{"compound": "TaNbCo4", "space_group": "P-6m2", "method": "PET-OMat-S (machine-learned potential)", "lowest zone-centre optic mode frequency (negative when imaginary) [1/cm]": 41.80}
{"compound": "lithium palladium oxide (Li2PdO2)", "space_group": "Immm, orthorhombic", "system": "(100) biaxial strain, ε = +3%", "method": "DFT (PBE)", "atomic volume [A^3/atom]": 11.1, "measured": "unstrained Li2PdO2 (Immm): volume 10.41 Å³/atom (diffraction)"}
{"compound": "molybdenum rhenium sulfide (MoReS4)", "space_group": "P-6m2, hexagonal", "system": "external pressure of 1.5 GPa", "method": "rev-vdW-DF2", "atomic volume [A^3/atom]": 17.1}
{"compound": "ordered Sn0.2Si0.8C", "space_group": "P3m1, trigonal", "method": "MACE-MPA-0 (machine-learned potential)", "atomic volume [A^3/atom]": 11.6}
{"compound": "Ca3Ag3AsP2", "space_group": "P-6", "method": "PET-OMAD-S (machine-learned potential)", "E_form [eV/atom]": -0.81}
{"compound": "tantalum tungsten nitride (TaWN2)", "space_group": "P-6m2, hexagonal", "method": "DFT (PBEsol)", "E_form [eV/atom]": -0.80}
{"compound": "A15 Nb3Ga", "space_group": "Pm-3n, cubic", "method": "MS2", "atomic volume [A^3/atom]": 17.2, "measured": "volume 17.21 Å³/atom (diffraction)"}
{"compound": "hcp Pd", "system": "applied [1-100]–[0001] shear of +6.75%", "method": "CHGNet 0.3.0 (machine-learned potential)", "remark": "without LO-TO splitting", "ω_max(Γ) [1/cm]": 179}